Simulation summary

We ran GGA-PBEsol on a (110)-oriented slab of Hf2RhZn (film thickness ~9 Å) and found that its E_vac − EF is 4.26 eV. We ran r2SCAN+SOC on the ZrPd2Zn2(100) surface (P4/mbm) (film thickness 11.0 Å) and found that its E_vac − EF is 4.47 eV. We ran HSE on the (010) surface of TiPt2 (Immm) (11.3 Å film) and found that its E_vac − EF is 4.59 eV. When the (10-10) surface of Zr6CuTe2 (P-62m) (6.6 Å film) is calculated with HSE, the E_vac − EF is 3.57 eV. When the (010) surface of Ba4Ag2N (P21/m) (7.7 Å film) is calculated with optB88-vdW (remark: doubtful: the cells may differ in a second way, such as a distortion that only some of them made, so their differences needn't come from the stated change), the E_vac − EF is 2.23 eV. When the Hf3Cr2N5(110) surface (I4/mmm) (film thickness 8.8 Å) is calculated with r²SCAN, the E_vac − EF is 2.55 eV. We ran GGA-PBEsol on the Ru2Ni3Cu2(11-20) surface (R3m) (film thickness 6.4 Å) and found that its E_vac − EF is 4.60 eV. When the CuPSe(001) surface (Pnma) (film thickness 8.0 Å) is calculated with HSE, the E_vac − EF is 5.34 eV. We ran HSEsol on the (110) surface of HfTi2C3 (I4/mmm) (13.3 Å film) and found that its E_vac − EF is 4.48 eV. When a (100) film of Fe2Pt2Ni5 (about 12 Å thick (on the ordered crystal's own axes), with Co for the outermost Ni) is calculated with r²SCAN, the E_vac − EF is 4.80 eV. When a (10-10) film of Mg5Bi (about 8 Å thick ({11-20} on the underlying hexagonal axes), with Al for the outermost Mg) is calculated with GGA-PBEsol, the E_vac − EF is 3.74 eV. We ran r²SCAN on the ZrPtSi(10-10) surface (P-62m) (film thickness 15.1 Å) and found that its E_vac − EF is 4.47 eV. When the (100) surface of BaAg3Sn (I4mm) (7.4 Å film) is calculated with r²SCAN, the E_vac − EF is 3.58 eV. We ran GGA-PBEsol on a (110)-oriented slab of TiNiCuAl (around 8 angstroms thick, outermost aluminum swapped out for cobalt) and found that its E_vac − EF is 4.56 eV. We ran r²SCAN on the Pt5Ge2(110) surface (C2/c) (film thickness 9.9 Å) and found that its E_vac − EF is 5.29 eV. We ran GGA-PBEsol on a (100)-oriented slab of CaCo4As2 (thickness ≈ 14 Å, indices referred to the ordered cell, P substituted for the outermost As) and found that its E_vac − EF is 4.51 eV. When the VMoFe2(110) surface (P4/mmm) (film thickness 3.9 Å) is calculated with GGA-PBEsol (remark: doubtful), the E_vac − EF is 4.23 eV. We ran r²SCAN on the HfNb2MoC4(010) surface (C2/m) (film thickness 6.3 Å) and found that its E_vac − EF is 3.85 eV. When the (001) surface of W2GeSi3 (P21/m) (7.9 Å film) is calculated with HSE03+SOC, the E_vac − EF is 4.84 eV. When the ZrNbCAs(11-20) surface (P-3m1) (film thickness 8.4 Å) is calculated with HSE (remark: doubtful: the differences between the cells may be largely numerical noise or rounding), the E_vac − EF is 3.93 eV. When the neutral point defect Ti_Zr in a sheet of Zr2TiTe6 (periodic cell with 27 atoms) is calculated with HSE (remark: doubtful), the E_vac − EF is 4.91 eV. We ran v2-sregTM on the CoAuIn(11-20) surface (P3m1) (film thickness 8.9 Å) and found that its E_vac − EF is 4.47 eV. When the (010) surface of IrSi (P21/c) (6.8 Å film) is calculated with BEEF-vdW, the E_vac − EF is 5.03 eV. Measurements on IrSi (Pnma) find a work function of 5.08 eV (photoemission in UHV). We ran HSE on the HoB12(001) surface (Fm-3m) (film thickness 3.7 Å) (remark: doubtful) and found that its E_vac − EF is 5.95 eV. In experiments on HoB12 (phase not stated), the work function is 4.43 eV (compact sample, effective value at 1900 K, thermionic emission). We ran GGA-PBEsol on the TiMnFePt(110) surface (F-43m) (film thickness 6.4 Å) (remark: doubtful) and found that its E_vac − EF is 4.63 eV. We ran DFT-LDA on a 2D form of TaMoS3Se (Pmc21) (2L) (remark: doubtful) and found that its E_vac − EF is 6.18 eV. When the (110) surface of RuPdGa2 (Fm-3m) (4.3 Å film) is calculated with HSEsol, the E_vac − EF is 4.72 eV. When the V8Ru(110) surface (I4/mmm) (film thickness 12.6 Å) is calculated with r2SCAN+SOC, the E_vac − EF is 4.87 eV. When the SrPd2Al(010) surface (Pmmn) (film thickness 10.3 Å) is calculated with GGA-PBEsol, the E_vac − EF is 3.88 eV. When the MgAu6Zn5(001) surface (Immm) (film thickness 19.7 Å) is calculated with BEEF-vdW, the E_vac − EF is 4.99 eV. We ran DFT-LDA on a 2D form of Ti2MnTe6 and found that its E_vac − EF is 4.91 eV. We ran GGA-PBEsol on the Nb2TiC3(010) surface (C2/m) (film thickness 14.0 Å) and found that its E_vac − EF is 3.87 eV.